Calculated properties

Mo substituting for Hf in AlB2-type HfB2 [P6/mmm] (1 in 8) was studied in DFT (LDA), where its density of states within about 0.4 eV of the Fermi level equals 0.169 states/eV per atom.
Within DFT-HSE06, a (0001) film of V (about 11 Å thick, with Ti for the outermost V) is found to have a work function of 3.14 eV.
UB2O6 [C2/c] was studied in MACE-MPA-0+D3(BJ) (machine-learned potential), where its volume equals 13.2 Å³/atom. In the lab, it shows a volume of 12.85 Å³/atom (diffraction).
Within DFT-PBEsol, a (0001)-oriented Te surface [P3121] (7.9 Å thick layer) is found to have a work function of 4.97 eV. As measured, Te (hexagonal, P3121) has a work function of 4.95 eV.
Within DFT-r2SCAN, Pb3Mg2S3Se2 [C2/m] is found to have a lattice constant a of 7.018 Å, a lattice constant b of 4.050 Å and a lattice constant c of 17.10 Å.
A neutral Al antisite on the As site (site 2 of 6) in Al6GaAs6Sb [Cm] (42-atom cell, μi = μi(pure element)) was studied in vdW-DF2 (remark: doubtful: it includes the strain energy of another functional's geometry), where its defect formation energy equals 3.07 eV.
Within HSE06@PBE, a (11-20)-oriented Ca2NBr surface [R-3m] (3.7 Å thick layer) is found to have a calculated band gap of 1.97 eV.
Within OFR2, the (110) surface of IrRhZnAl [F-43m] (6.3 Å film) (remark: doubtful: it includes the strain energy of another functional's geometry) is found to have a surface energy of 2.18 J/m2.
Within DFT-r2SCAN, a neutral vacancy on the Pt sublattice (site 3 of 4) in AuPt9V2 [P4/mmm] (24-atom cell, μi = μi(pure element)) (remark: doubtful: it includes the strain energy of another functional's geometry) is found to have a defect formation energy of 1.44 eV.
Ag substituting for Zn (site 2 of 3) in Sr2AuZn4Sn3 [C222] (1 in 12) was studied in DFT-r2SCAN, where its density of states within about 0.4 eV of the Fermi level equals 0.321 states/eV per atom.
A neutral Nb antisite on the Ge site (next to 3 Nb and 6 Pd) in PdNbGe [P-62m] (27 atoms per supercell) was studied in DFT-r2SCAN (remark: doubtful: the average over energy may be far from the value at the Fermi level itself, and can even change the other way), where its density of states within about 0.4 eV of the Fermi level equals 0.696 states/eV per atom.
Within DFT-PBEsol, a (0001)-oriented Al2Ti6O surface [P-3m1] (18.5 Å thick layer) is found to have a surface energy of 2.39 J/m2.
Within HSE12s, Br on the Te site in MgLi2GeTe4 [I-4] (sublattice concentration 1/16) is found to have a calculated widest gap near the Fermi level of 0.870 eV, a calculated gap between filled and empty levels of 0.870 eV, a net spin moment of the cell of 1 μB and a largest spin moment on one atom of 0.264 μB.
a (11-20)-oriented NiCo2Ru surface [P-6m2] (6.4 Å thick layer) was studied in DFT-HSE06 (remark: doubtful: the run may have ended in a false, metastable or unconverged electronic or spin state), where its net moment equals 1.58 μB/atom.
In4Ag2Au3 [P3m1] was studied in DFT-PBEsol, where its energy of formation equals -0.13 eV/atom.
Au6PdCo2 [C2/m] was studied in DFT-PBEsol, where its volume equals 15.4 Å³/atom.
Ga on the Si site in PtIrSi4 [Fddd] (sublattice concentration 1/16) was studied in BEEF-vdW, where its density of states within about 0.4 eV of the Fermi level equals 0.249 states/eV per atom.
Within r²SCAN+D3(BJ), the (010) surface of Ba2Ag2Sn [C2/c] (12.6 Å film) (remark: doubtful: it includes the strain energy of another functional's geometry) is found to have a surface energy of 0.84 J/m2.
ordered Cs0.5K0.5NaTe [P-3m1] was studied in MACE-MPA-0 (machine-learned potential), where its energy of formation equals -1.01 eV/atom.
LaY6SbO12 [R-3] was studied in DFT-PBEsol, where its mean electron mass equals 1.35 m_e.
Br on the O site (2-fold site) in monoclinic MoZnO4 (sublattice concentration 1/16) was studied in DFT-PBEsol, where its substitution energy equals 2.82 eV.
Within DFT-PBEsol, a neutral Zr vacancy (site 4 of 4) in Zr7C2N5 [C2/m] (42-atom cell, from the pure elements) is found to have a defect formation energy of 8.35 eV.
Within DFT-PBEsol, BiIn3Te [P21/m] is found to have a volume of 29.9 Å³/atom.
Al3Pd3PtGe [R3] was studied in DFT-PBEsol, where its density of states within about 0.4 eV of the Fermi level equals 0.265 states/eV per atom.
A sheet of AgC4N3 [Ima2] (1 layer) was studied in r²SCAN+D3(BJ), where its mean distance to the nearest neighbour equals 1.312 Å, its height between the outermost atoms equals 3.651 Å, its lattice constant a equals 6.039 Å and its lattice constant b equals 8.201 Å.
Within DFT-r2SCAN, a neutral Hf antisite on the Pt site (site 2 of 2) in Pt4HfScSi2 [Amm2] (32 atoms per supercell) is found to have a density of states within about 0.4 eV of the Fermi level of 0.346 states/eV per atom.
Within DFT-PBEsol, a (001)-oriented Pd5Se2 surface [C2/c] (8.2 Å thick layer) is found to have a calculated band gap of 0.00 eV.
Within vdW-DF-C09, a neutral vacancy on the Nb sublattice in ordered Hf0.5Ti0.5NbO4 [C2] (36 atoms per supercell) (remark: doubtful) is found to have a net spin moment of the cell of 0.010 μB.
A neutral native C interstitial in AlZr3C [Cmcm] (30 atoms per supercell) was studied in DFT-r2SCAN, where its density of states within about 0.4 eV of the Fermi level equals 0.578 states/eV per atom.
Mn4Pt3Co2 [C2/m] was studied in PBEsol+DMFT, where its largest lasting moment of a d shell in the paramagnet equals 3.460 μB and its largest instantaneous moment of a d shell equals 3.648 μB.
Within DFT-r2SCAN, a (110)-oriented MgSr8Ba2 surface [C2/m] (6.1 Å thick layer) is found to have a mean distance to the nearest neighbour of 3.906 Å, a distance between the film's outermost nuclei of 6.106 Å and a shortest distance between two atoms of 3.719 Å.
Cs5AuBr4 [I4/mmm] was studied in DFT-PBEsol, where its energy of formation equals -1.55 eV/atom.